GLLB-SC run on MgZnO2 (magnesium zinc oxide) (C2/m, no. 12), biaxially strained by +3% in the (001) plane finished: theoretical bandgap = 3.7 eV [observed: MgZnO2 (alloy, P63mc): band gap = 4.5 eV (film)]
r2SCAN+D3(BJ) run on β-krypton(II) fluoride (P42/mnm, no. 136), pressure: 1 GPa finished: hole conductivity effective mass (directional harmonic mean) = 1.947 m₀
LDA (VWN) run on W2CrMo (P4/mmm) finished: density of states N(E) averaged over approximately E_F ± 0.2 eV = 0.578 states/eV per atom, average v_F = 5.233 10⁵ m/s
rev-vdW-DF2+U run on C14H10Cl4FeO2S7 (P-1, no. 2) finished: maximum spin magnetic moment on a single atom = 4.044 μ_B
MACE-MPA-0 (machine-learned potential) run on Co-Pd-Fe compound Co3Pd2Fe3 (P3m1, no. 156) finished: arithmetic mean of the Voigt and Reuss shear moduli = 48.18 GPa, Hill-averaged Young's modulus = 131.0 GPa, single-crystal elastic constant C11 = 229.5 GPa, single-crystal elastic constant C12 = 143.0 GPa, single-crystal elastic constant C13 = 95.54 GPa, single-crystal elastic constant C33 = 270.2 GPa
DFT-PBEsol run on GaAl6BN8 (P3m1, no. 156) finished: hole conductivity effective mass (directional harmonic mean) = 0.736 m₀, arithmetic mean of the Voigt and Reuss shear moduli = 91.51 GPa, Hill-averaged Young's modulus = 239.4 GPa, single-crystal elastic constant C11 = 322.3 GPa, single-crystal elastic constant C12 = 188.2 GPa
DFT-PBEsol run on Ca3WO6 (P21/c), +1% biaxial strain in the (100) plane finished: conduction-band effective mass = 1.09 m₀
DFT-r2SCAN run on Pb5Se2S2Te (Immm) finished: E_f = -0.6 eV per atom
CHGNet 0.3.0 (machine-learned potential) run on Mn-Fe-Pt-Ni compound MnFePt2Ni4 (Pmm2, no. 25), (001) plane strained biaxially by +1.6%, remaining dimensions unchanged finished: E_strain = 5.275 meV atom⁻¹, ⟨σ_∥⟩ (tension positive) = 4.254 GPa
DFT (LDA) run on Ag2Ga2STe3 (P1, no. 1), P1 atomic arrangement with 58% mixed pairs finished: theoretical bandgap = 0.0 eV
WC run on Fe7Al2 (P-3m1) finished: net spin moment = 1.5 Bohr magnetons per atom
DFT-r2SCAN run on Ag-Fe-Rh-Al compound AgFeRh4Al2 (P4/mmm, no. 123) finished: ρ_calc = 9.415 g/cm³, mean nearest-neighbour distance = 2.597 Å, length of lattice vector a = 4.239 Å, unit-cell parameter c = 6.177 Å, ⟨d⟩ from the Ag site to its 8 NNs = 2.677 Å
DFT-HSE06 run on SrPbGe2O6 (Fm-3m), +0.75% uniaxial strain along [111] finished: V/N = 11 Å³/atom
DFT-HSE06 run on Ti-Mo-Ga compound Ti4MoGa (P4/mcc, no. 124) finished: compression modulus = 137 GPa
PET-OMat-S (machine-learned potential) run on Mn-Co-In compound MnCo4In3 (R-3m, no. 166), biaxially strained by +1.5% in the (0001) plane finished: V/N = 15 Å³/atom
DFT-PBEsol run on Rh-Mg compound Rh2Mg3 (P-3m1, no. 164), with the lattice vectors of Rh2In3 finished: theoretical bandgap = 0.0 eV